Computed values

| Formula | Space group | Case | Theory | Remark | Result | measured |
|---|---|---|---|---|---|---|
| trigonal nickel sulphide | P-3m1 | neutral vacancy on the S sublattice (VS), cell size N_atoms = 36 | DFT (PBEsol) | - | D(E) averaged from about 0.4 eV below to about 0.4 eV above EF 0.746 states/eV per atom | - |
| rhombohedral Cd2 O6 Sn1 Ti1 | R3 | neutral vacancy on the Cd sublattice (VCd) (site 1 of 2), cell size N_atoms = 40 | DFT (r2SCAN) | - | average displacement of first-nearest-neighbor atoms away from the defect site 0.100 Å; max. displacement of host atoms 0.155 Å | - |
| Ga3Al2As3Sb2 | R3m | (11-20) surface, 8.3 Å film | DFT (PBEsol) | - | ionization potential (IP) 4.91 eV | - |
| PbZnSSe | P3m1 | (11-20) surface, 3.9 Å film | hybrid DFT (HSE06) | doubtful: the cells may differ in a second way, such as a distortion that only some of them made, so their differences needn't come from the stated change | calculated bandgap 3.40 eV | - |
| monoclinic C1 O4 Si1 | P2_1 | Al substitutional on C (AlC), site fraction 1/4 | PBEsol+D3 | - | total spin magnetic moment of the cell 1 μB; maximum site-projected spin moment 0.184 μB | - |
| rhombohedral As3 In5 P2 | R3m | (11-20)-oriented surface, t_film = 6.4 Å | DFT-LDA | - | ionization potential (IP) 5.18 eV | - |
| La3AgSiS7 | P63 | neutral La interstitial, 24-atom cell, from the pure elements | DFT (r2SCAN) | - | formation enthalpy 1.20 eV | - |
| cubic Co1 Mn3 | Pm-3m | - | MEAM (force field) | - | average volume per atom 11.9 A^3/atom | - |
| tetragonal barium dioxide | I4/mmm | (110)-oriented surface, t_film = 10.7 Å | DFT (PBEsol) | - | EA 0.90 eV | - |
| ZrTiGe2Si2 | C2 | (100) surface, 4.4 Å film | DFT (PBEsol) | - | D(E) averaged from about 0.2 eV below to about 0.2 eV above EF 0.599 states/eV per atom | - |
| rhombohedral N7 Sc4 Y3 | R3m | - | PET-OMat-S (machine-learned potential) | - | enthalpy of formation -1.84 eV per atom | - |
| rhombohedral C1 Hf1 N1 Nb1 | R3m | Bi substitutional on Nb (BiNb), site fraction 1/7 | DFT (PBE) | - | ΔE_sub 6.20 eV | - |
| monoclinic C5 Hf2 Ta3 | C2/m | - | DFT (PBEsol) | - | lattice parameter a 5.508 Å; unit-cell edge length b 3.180 Å; c-axis length 13.14 Å | - |
| rhombohedral tetraindium tritelluride | R-3m | - | DFT (PBEsol) | doubtful | D(E) averaged from about 0.4 eV below to about 0.4 eV above EF 0.442 states/eV per atom | - |
| cubic wolfram | Im-3m | (111)-oriented surface, t_film = 6.4 Å | revPBE | - | D(E) averaged from about 0.2 eV below to about 0.2 eV above EF 0.925 states/eV per atom | - |
| monoclinic Hf1 S4 Zr1 | P2/m | - | DFT-LDA | - | average volume per atom 20.8 A^3/atom | - |
| rutile tin(IV) oxide | - | N substitutional on O (NO), site fraction 1/32 | DFT-LDA | doubtful: it includes the strain energy of another functional's geometry | ΔE_sub 4.33 eV | - |
| cubic Co1 Fe1 Ge1 V1 | F-43m | Cr substitutional on vanadium (Cr(V)), site fraction 1/8 | DFT (PBE) | - | lattice parameter a 5.741 Å; average bond length at the dopant site (8 nearest neighbors) 2.507 Å; volumetric strain based on volume per atom -0.252 % | - |
| monoclinic Bi1 In1 S3 | Cm | - | PET-OMat-S+D3(BJ) (machine-learned potential) | - | average volume per atom 23.5 A^3/atom | - |
| Al1 Cu3 In2 O6 | - | slab cut parallel to the (100) plane, roughly 14 angstroms thick, using the ordered phase's crystallographic axes, outermost oxygen atoms replaced by selenium | DFT (PBE) | - | EA 4.93 eV | - |
| monoclinic tellurium disulfide | C2 | - | HSE06@PBE | - | calculated bandgap 1.53 eV | - |
| monoclinic Mo2 Ni2 W1 | C2/m | (100)-oriented surface, t_film = 4.0 Å | DFT (PBE) | - | γ_surf 2.56 J/m² | - |
| tetragonal chromium orthoniobate | I-4m2 | (100)-oriented surface, t_film = 3.9 Å | hybrid DFT (HSE06) | - | calculated bandgap 3.21 eV | bulk CrNbO4 (alloy, P42/mnm): band gap 2.39 eV (UV-vis diffuse reflectance) |
| orthorhombic Co2 Fe3 Ni1 | Cmmm | (010)-oriented surface, t_film = 17.5 Å | DFT (PBE) | - | D(E) averaged from about 0.2 eV below to about 0.2 eV above EF 0.981 states/eV per atom; spin polarisation in the vicinity of the Fermi level -69.77 %; maximum site-projected spin moment 2.937 μB | - |